RPBE run on gamma-Ni31Si12 finished: magnetization M = 0.00 μB/atom
r²SCAN run on NaLuS2 (R-3m) finished: ΔE_f = -2.11 eV per atom
r2SCAN+D3 run on Tl3TaS4 (I-43m) finished: volume = 28.2 Å^3/atom; vs measured: volume 28.20 Å³/atom (diffraction)
r2SCAN0 run on monoclinic EuK2GeSe5 (P2_1/c, monoclinic) finished: volume = 29.4 Å^3/atom; vs measured: volume 29.22 Å³/atom (167 K, diffraction)